Simulation summary

* Ba3Sn2O7 (Cmmm), -2.4% (100) biaxial strain: PBEsol cell volume per atom 15 A^3/atom
* V2CSb (P63/mmc): OFR2 cell volume per atom 13 A^3/atom
* KBiSeTe (R3m): rVV10 cell volume per atom 34 A^3/atom
* BaVAsO6 (P-31c): MS0 cell volume per atom 14 A^3/atom
* C9H8ClNO3 (P-1): rVV10 cell volume per atom 10 A^3/atom [observed: volume = 10.76 Å³/atom (120 K, diffraction)]
* PbS (Pm-3m), at 3 GPa: vdW-DF3-opt1 cell volume per atom 22 A^3/atom [observed: PbS (Fm-3m) at ambient pressure: volume = 26.15 Å³/atom (diffraction)]
* YLuFe2In4 (Amm2): HSE06 cell volume per atom 22 A^3/atom
* HfFe6Ge4Si2 (P6/mmm): HSE12s (remark: doubtful: this method may have relaxed the cell to another structure than the given one) cell volume per atom 15 A^3/atom
* La2ScTe (Cmme): r²SCAN cell volume per atom 34 A^3/atom
* HgSnGePAs (Pm): r²SCAN cell volume per atom 25 A^3/atom
* Cu2In3Au2 (C2/m): HSE06 cell volume per atom 19 A^3/atom
* B20 chromium monogermanide (P213), at p = 6 GPa: PBEsol cell volume per atom 13 A^3/atom
* VPt3 (P63/mmc), ferromagnetic configuration: PBEsol cell volume per atom 14 A^3/atom [observed: VPt3 (Pm-3m): volume = 14.49 Å³/atom (diffraction)]
* CsMnBr3 (P63/mmc), +1% biaxial strain in the (0001) plane: PET-OMat-S (machine-learned potential) (remark: not the ground state) cell volume per atom 36 A^3/atom [observed: unstrained CsMnBr3 (P63/mmc): volume = 32.76 Å³/atom (diffraction)]
* Ba2SrWO6 (C2/m), +2.25% (010) biaxial strain: LDA cell volume per atom 16 A^3/atom
* Nb2NiPt (P2/m), +1.5% biaxial strain in the (001) plane: PBEsol cell volume per atom 15 A^3/atom
* Mn3Pt (P63/mmc): MACE-MPA-0 (machine-learned potential) cell volume per atom 14 A^3/atom [observed: Mn3Pt (Pm-3m): volume = 14.08 Å³/atom (diffraction)]
* Ba2BiPO2Te3 (Cm): r²SCAN cell volume per atom 29 A^3/atom
* Cr2NiPt5 (I4/mmm): PBEsol cell volume per atom 14 A^3/atom
* NaCa2Ga4 (Immm), -1.5% (100) biaxial strain: PBEsol cell volume per atom 23 A^3/atom
* ordered Ba2.5Sr0.5Ti2O7 (Amm2), uniaxial strain ∥ [001]: +0.5%: CHGNet 0.3.0 (machine-learned potential) cell volume per atom 15 A^3/atom
* ordered CdSe0.75Te0.25 (R3m): Stillinger-Weber (force field) cell volume per atom 29 A^3/atom
* nickel monosilicide (Pmmn): optPBE-vdW cell volume per atom 12 A^3/atom [observed: NiSi (Pnma): volume = 12.15 Å³/atom (diffraction)]
* CaLaGeSn (Amm2): r²SCAN cell volume per atom 29 A^3/atom
* Sr3Ge2O7 (I4/mmm), uniaxial strain ∥ [110]: +1.5%: PBEsol cell volume per atom 12 A^3/atom
* ordered MgTe0.25Se0.25S2.5 (P-1), at p = 2 GPa: r²SCAN cell volume per atom 20 A^3/atom
* Ta3VNi2 (Fmm2): r²SCAN cell volume per atom 15 A^3/atom
* Mn7Ni (Pmmm), +4.5% (001) biaxial strain: SevenNet-0 (machine-learned potential) cell volume per atom 11 A^3/atom
* Ag3Sn2 (C2/m): HSE06 cell volume per atom 22 A^3/atom
* GdFeO3-type lanthanum titanium trioxide: r²SCAN cell volume per atom 12 A^3/atom [observed: volume = 12.52 Å³/atom (diffraction)]
* SrHOI (P63mc): HSE06 cell volume per atom 23 A^3/atom
* ordered Ba0.5Sr0.5Te (P4/mmm): LDA cell volume per atom 38 A^3/atom